Task: estimate the DFT-r2SCAN result for tetragonal Ru2CoNiSi8 (P4mm).
Answer: electronic density of states near the Fermi level (within about 0.4 eV) 0.386 states/eV per atom

Q: What does MACE-MPA-0+D3(BJ) (machine-learned potential) give for orthorhombic ordered WS1.5Te0.5 (Imm2) (-0.8% (010) biaxial strain)?
A: The V/N is 19.4 Å³/atom.

Task: estimate the r²SCAN+D3(BJ)-ATM result for rhombohedral ordered Mg0.5Zn0.5O (R3m) (+2.4% (0001) biaxial strain).
Answer: electron effective mass m* 0.27 m0

Q: What does DFT-PBE give for Pt8GeSi7 (Pm)?
A: The electronic density of states near the Fermi level (within about 0.4 eV) is 0.255 states/eV per atom.

Task: estimate the DFT-PBEsol result for SiGe5N8 (Pm).
Answer: electron effective mass m* 0.28 m0

Q: What does DFT-PBEsol give for MgHfTiO5 (Amm2)?
A: The V/N is 12.2 Å³/atom.

Task: estimate the SevenNet-l3i5 (machine-learned potential) result for tetragonal ordered Hf0.25Ti0.75N (P4/mmm).
Answer: formation energy from the elements -1.75 eV per atom

Q: What does PBE+D3(BJ) give for trigonal WMoTa2S8 (P3m1) (3 GPa)?
A: The relative volume variation is -4.680 %.

Q: What does DFT-PBEsol give for chalcopyrite lithium indium telluride (I-42d)?
A: The bulk modulus B_0 is 26 GPa.

Task: estimate the rVV10 result for hexagonal ordered Ge0.5Sn0.5C (P-6m2).
Answer: calculated E_g^dir 1.043 eV

Task: estimate the DFT-PBEsol result for rock-salt NaCl (Fm-3m).
Answer: V/N 21.9 Å³/atom
Experiment gives it a volume of 21.99 Å³/atom (293 K, diffraction).

Task: estimate the DFT-r2SCAN result for trigonal GaVCGe (P3m1).
Answer: calculated bandgap energy 0.00 eV